formula  symmetry  case  functional  volume [Å³ per atom]  measured
C2N2Ta3W  Cm  -2.4% biaxial strain in the (100) plane  PBEsol  10  -
HP-LaPdSn  -  -  PET-OMat-S (machine-learned potential)  24  -
tungsten triselenide  P6/mmm  -  r2SCAN  32  -
molybdenum tungsten oxide (MoW2O9)  Cmmm  +3% uniaxial strain along [001]  PET-OMat-S (machine-learned potential)  16  -
ordered Ge0.3Si0.7  Cm  +2% biaxial strain in the (100) plane  Tersoff (force field)  21  -
BaTiTe3  P63/mmc  +1% biaxial strain in the (0001) plane  r2SCAN  33  -
Ge2O8SiSn  C2/m  -0.5% biaxial strain in the (001) plane  MACE-MPA-0 (machine-learned potential)  10  -
TaSi2  I4/mmm  -  LDA  14  TaSi2 (P6422): volume = 14.47 Å³/atom (diffraction)
O6Pb2SbV  Amm2  +0.75% biaxial strain in the (100) plane  PBE  20  -
Y-Hg compound YHg  Pm-3m  -  PBEsol  24  volume = 24.92 Å³/atom (diffraction)
ordered Sc0.75In0.25N  Pm-3m  -  RPBE  12  -
zinc-blende gallium antimonide  F-43m  -  r2SCAN  29  -
ordered GaAs0.75P0.25  P-43m  -  PET-OMat-S (machine-learned potential)  23  -
In3NP2  P3m1  -  PBE  23  -
fluorite-type cobalt disilicide  Fm-3m  -1.5% biaxial strain in the (111) plane  GFN1-xTB (tight binding)  14  unstrained CoSi2 (Fm-3m): volume = 12.87 Å³/atom (diffraction)
Ag2Cu2Al  R3m  -0.8% biaxial strain in the (0001) plane  EAM (force field)  15  -